Crystal  Symmetry  Theory  Cell volume per atom [Å³ per atom]  measured
cubic CaF2  -  rVV10  14  volume 13.50 Å³/atom (100 K, diffraction)
Cs2Ge3Te8Zn  P212121  rev-vdW-DF2  36  volume 35.86 Å³/atom (293 K, diffraction)
GeIn2Na2S6  Cc  SCAN  25  volume 25.07 Å³/atom (293 K, diffraction)
Fe3P  I-4  PBE+D3  11  -
Ba2InSe5Sm  Cmc21  r2SCAN0  31  volume 29.67 Å³/atom (153 K, diffraction)
α-ZrSi  Pnma  HSE06+D3  17  volume 17.41 Å³/atom (diffraction)
La2S5Zr  Pnma  vdW-DF3-opt2  22  volume 21.71 Å³/atom (100 K, diffraction)
Sn3Zr5  P63/mcm  optB86b-vdW  22  -
X2-O5SiY2  C2/c  DFT (LDA)  13  volume 13.83 Å³/atom (diffraction)
Ni3Ti-type Pd3Zr  -  r2SCAN+D4  16  volume 15.74 Å³/atom (diffraction)
CeOs4P12  Im-3  DFT (r2SCAN)  16  -
GdRh  Pm-3m  PBE0  21  volume 20.27 Å³/atom (diffraction)
O'3-NaNiO2  C2/m  AM05  10  volume 9.98 Å³/atom (diffraction)
tetragonal ADA (AsH6NO4)  -  optB88-vdW  9  volume 9.53 Å³/atom (diffraction)
half-Heusler NiSnTi  -  r2SCAN0  17  volume 17.47 Å³/atom (diffraction)
AgIO3  Pca21  DFT (PBEsol)  15  volume 15.94 Å³/atom (diffraction)
CeIn5Rh  P4/mmm  PBE+D3  23  -
α-Ta5Si3  I4/mcm  r2SCAN+D3  16  volume 15.44 Å³/atom (diffraction)
CsLaO12P4  P21  MS2  16  volume 16.23 Å³/atom (293 K, diffraction)
K2EuSiSe5  P21/c  PBE+D3  27  volume 28.44 Å³/atom (171 K, diffraction)
AgK2S4V  Fddd  DFT (LDA)  23  volume 26.18 Å³/atom (diffraction)
2MC-IO7Sb5  -  HSEsol  19  volume 19.20 Å³/atom (diffraction)
Ga2Y  P6/mmm  HSEsol  20  volume 21.05 Å³/atom (diffraction)
I3PbTl  Cmcm  RPBE  49  volume 40.81 Å³/atom (diffraction)
Br9Cs3Sb2  P-3m1  r2SCAN-L  38  volume 37.80 Å³/atom (diffraction)
USi2  I41/amd  HSEsol  18  volume 18.14 Å³/atom (diffraction)
Mg2Pb  Fm-3m  B3LYP  27  volume 26.62 Å³/atom (diffraction)
rutile-type IrO2  -  revPBE+D3  11  volume 10.68 Å³/atom (diffraction)
rocksalt CZr  Fm-3m  MS2  13  volume 12.98 Å³/atom (298 K, diffraction)
hexagonal La2O3  P-3m1  r2SCAN0  16  La2O3 (Ia-3): volume 18.62 Å³/atom (diffraction)
MgO  Fm-3m  r2SCAN, at 300 K with vibrations  9  volume 9.35 Å³/atom (300 K, diffraction)
scheelite-type EuO4W  -  DFT (PBEsol)  14  -